PBE predicts that tetragonal ordered W0.5Mo0.5O3 (P4mm) (remark: doubtful: the gap is so narrow that the bands may be inverted) has an electron band mass of 0.23 m_e.
r2SCAN gives LuFe2O4 (R-3m) (spins ferromagnetic) a magnetic moment per atom of 1.29 μB/atom. In experiments on LuFe2O4 (charge-ordered layered rhombohedral-derived, R-3m), the saturation moment per atom is 0.4143 μB (magnetisation).
GLLB-SC gives monoclinic ordered Ga0.25Al0.75P0.5As0.5 (Pm) (remark: doubtful) an electron band mass of 0.23 m_e.
PBEsol gives trigonal In2GaSb3 (P3m1) a ΔEf of -0.07 eV atom⁻¹.
EAM (force field) gives hexagonal TiCu (P-6m2) (remark: doubtful: it relaxed to a cell whose proportions differ from the given one's by over 8%) a Voigt–Reuss–Hill shear modulus of 33.44 GPa, a Young's modulus (Voigt–Reuss–Hill average) of 89.95 GPa, a single-crystal elastic constant C11 of 137.1 GPa, a single-crystal elastic constant C12 of 93.71 GPa, a single-crystal elastic constant C13 of 55.78 GPa and a single-crystal elastic constant C33 of 184.5 GPa. In experiments on TiCu (amorphous), the Young's modulus is 96.7 GPa (293 K).
GLLB-SC gives orthorhombic ordered Hf0.25Ti0.75O2 (Immm) (+2.25% biaxial strain in (001), no Poisson relaxation) (remark: doubtful) an electron band mass of 1.43 m_e.
PBE predicts that rhombohedral Ti4VCN4 (R3m) (uniaxial strain ε = -1% along [0001]) has a density of states within about 0.2 eV of the Fermi energy of 0.459 states/eV per atom, a strain energy per atom of 1.344 meV/atom and a uniaxial stress σ (positive in tension) of -4.239 GPa.
r2SCAN predicts that Hf2VSiO8 (P-4m2) (at 1.5 GPa) has a maximum local spin moment of 1.079 μB.
PBE predicts that monoclinic KAg3Se2 (C2/m) ((010) biaxial strain, ε = -1.5%) has a strain energy per atom of 1.967 meV/atom and a half-trace of the in-plane stress tensor (compression negative) of -0.839 GPa.
PBE predicts that orthorhombic Cr2IrC2 (Immm) has a length of lattice vector a of 2.738 Å, a unit-cell parameter b of 7.463 Å and a unit-cell edge length c of 9.870 Å.
PBE gives rhombohedral ordered In0.5Ga0.5As (R-3m) ((0001) biaxial strain, ε = +0.8%) a cell volume per atom of 21.8 Å^3/atom.
PBEsol gives rhombohedral ordered YSc0.5In0.5N2 (R3m) a Debye temperature from elastic constants of 583.6 K.
PET-MAD-S 1.6 (machine-learned potential) gives hexagonal TaSiC2 (P6_3mc) (remark: without LO-TO splitting) a top zone-centre optical mode of 779 cm-1.
PET-MAD-S 1.6 (machine-learned potential) gives trigonal NbMoN2 (P-3m1) a cell volume per atom of 10.4 Å^3/atom.
AM05 predicts that an atomically thin sheet of VReS4 (in-plane strain: -2%, biaxial) has a strain energy per atom of 11.90 meV/atom and a mean in-plane 2D stress (positive = tensile) of -3.624 N/m.
PET-OMAD-S (machine-learned potential) predicts that zinc-blende InAs (F-43m) has a cell volume per atom of 28.3 Å^3/atom. When it is measured, the volume is 27.79 Å³/atom (diffraction).
PET-OMat-S (machine-learned potential) predicts that hexagonal HfCrN2 (P-6) (remark: not the ground state) has a compression modulus of 227 GPa.
PBE+D3(BJ) predicts that monoclinic NbPtSe2Te2 (P2/m) (pressurized to 0.5 GPa) has a cell volume per atom of 23.7 Å^3/atom.
PET-OMat-S (machine-learned potential) gives tetragonal RuIrNi2Si8 (P4/mmm) a compression modulus of 153 GPa.
PBEsol gives YSc2InN4 (I-4m2) (-0.8% uniaxial strain along [110]) an electron band mass of 0.27 m_e.
PBEsol predicts that hexagonal ZrSiC2 (P6_3mc) ((0001) biaxial strain, ε = -1.2%) has a cell volume per atom of 12.9 Å^3/atom.
PBEsol gives orthorhombic NiSi (Pmmn) (uniaxial strain ε = -1.2% along [010]) a length of lattice vector a of 3.000 Å, a unit-cell parameter b of 3.214 Å, a unit-cell edge length c of 4.689 Å, a theoretical density of 6.375 g cm⁻³, a mean distance to the closest neighbouring atom of 2.342 Å and a shortest Ni–neighbor distance in the first coordination shell of 2.342 Å. In experiments on NiSi (Pmmn), a = 3.021 Å (synchrotron powder XRD, on the paper's own axes). In experiments on unstrained NiSi (Pnma), the density is 5.92 g/cm³.
r2SCAN predicts that monoclinic ordered In0.8Al0.2As0.6Sb0.4 (Cm) (fixed In4AlP3Sb2 cell) has a theoretical Eg^dir of 0.386 eV.
PBE+D3(BJ) predicts that trigonal ordered SnS1.5Te0.5 (P3m1) ((0001) biaxial strain, ε = -1.2%) has a length of lattice vector a of 3.702 Å, a unit-cell edge length c of 24.46 Å, a theoretical density of 5.277 g cm⁻³, a mean distance to the closest neighbouring atom of 2.650 Å, a shortest Sn–neighbor distance in the first coordination shell of 2.588 Å and a maximum distance from Sn to its first-shell neighbors of 2.933 Å.
MACE-MPA-0 (machine-learned potential) gives cubic MnCrGa2 (Fm-3m) (+1.5% shear deformation between [110] and [001]) a strain energy per atom of 0.647 meV/atom and a shear component of the stress tensor of 0.972 GPa.
PBEsol predicts that cubic KCdF3 (Pm-3m) (fixed KZnF3 cell) has a theoretical band gap of 2.78 eV.
PBEsol gives orthorhombic ScTaO4 (Pmn2_1) a min. optical phonon freq. at Γ (imag. as negative) of 21.03 cm-1.
PBEsol gives rhombohedral Pd4Ni3 (R-3m) ((0001) biaxial strain, ε = +3%) a magnetic moment per atom of 0.51 μB/atom.
MS2 gives hexagonal LaYH6O6 (P-6) ((0001) biaxial strain, ε = +1.2%) a hole eff. mass (directional harmonic avg.) of 1.074 m_e, a strain energy per atom of 0.495 meV/atom and a half-trace of the in-plane stress tensor (compression negative) of 1.231 GPa.
PBEsol predicts that trigonal ordered CuCl0.5I0.5 (P3m1) has a ΔEf of -0.30 eV atom⁻¹.
WC predicts that monoclinic PbSbS2Br (C2/m) has a ΔEf of -0.58 eV atom⁻¹.
optB88-vdW gives hexagonal Mo (P6/mmm) (remark: doubtful: it includes the strain energy of another functional's geometry) an E − E_bcc of 396.1 meV/atom.